DFT results

compound	space group	functional	remark	result	experimental value
K3 Mn5 Na2 O10	P21/m	r2SCAN+U+rVV10	-	largest atomic magnetic moment 3.30 Bohr magnetons; saturation magnetisation μ_0M_s 0.00 T; energetic preference for ferromagnetism over the lowest-lying alternative ordering -59 meV per magnetic atom	-
VBr3	P63/mcm	r2SCAN+U+rVV10	-	largest atomic magnetic moment 1.80 Bohr magnetons; saturation magnetisation μ_0M_s 0.00 T; energetic preference for ferromagnetism over the lowest-lying alternative ordering -20 meV per magnetic atom	-
Ca2 O4 V1	P42/ncm	HSE06	-	largest atomic magnetic moment 0.76 Bohr magnetons; saturation magnetisation μ_0M_s 0.00 T; energetic preference for ferromagnetism over the lowest-lying alternative ordering -50 meV per magnetic atom	-
Cr1 O4 Pt1	I41md	r2SCAN	-	largest atomic magnetic moment 1.94 Bohr magnetons; saturation magnetisation μ_0M_s 0.38 T; magnitude of the spin polarisation of the Fermi-level density of states 100 %; energetic preference for ferromagnetism over the lowest-lying alternative ordering 47 meV per magnetic atom	-
As1 K1 Mn2 S1	Cmcm	r2SCAN	-	largest atomic magnetic moment 3.91 Bohr magnetons; saturation magnetisation μ_0M_s 0.00 T; energetic preference for ferromagnetism over the lowest-lying alternative ordering -493 meV per magnetic atom	-
Ni3(SeO3)3·H2O	P-1	r2SCAN+U	the magnetic order is undecided	largest atomic magnetic moment 1.72 Bohr magnetons; saturation magnetisation μ_0M_s 0.00 T; energetic preference for ferromagnetism over the lowest-lying alternative ordering -8 meV per magnetic atom	ordered moment 2.3 μB (triclinic selenite hydrate, for Ni, 2 K, neutron powder diffraction)
IrOF4	I4/m	r2SCAN+rVV10	-	largest atomic magnetic moment 0.84 Bohr magnetons; saturation magnetisation μ_0M_s 0.00 T; energetic preference for ferromagnetism over the lowest-lying alternative ordering -110 meV per magnetic atom	-
Ac2 Cr1 Ni1 O6	C2/m	r2SCAN+U	-	largest atomic magnetic moment 1.76 Bohr magnetons; saturation magnetisation μ_0M_s 0.38 T	-
Sc3GaC	Cmcm	r2SCAN	-	largest atomic magnetic moment 0.21 Bohr magnetons; saturation magnetisation μ_0M_s 0.13 T; magnitude of the spin polarisation of the Fermi-level density of states 28 %	-
B1 C1 V3	Cmcm	r2SCAN	-	largest atomic magnetic moment 0.25 Bohr magnetons; saturation magnetisation μ_0M_s 0.03 T; magnitude of the spin polarisation of the Fermi-level density of states 4 %	-
Mn3 O8 Pb2	C2/m	r2SCAN+U+rVV10	-	largest atomic magnetic moment 2.63 Bohr magnetons; saturation magnetisation μ_0M_s 0.62 T; energetic preference for ferromagnetism over the lowest-lying alternative ordering 1 meV per magnetic atom	-
B4 Ce1 Mo1	Cmmm	r2SCAN	the magnetic order is undecided	largest atomic magnetic moment 0.07 Bohr magnetons; saturation magnetisation μ_0M_s 0.02 T; magnitude of the spin polarisation of the Fermi-level density of states 18 %; energetic preference for ferromagnetism over the lowest-lying alternative ordering 0.0 meV per magnetic atom	-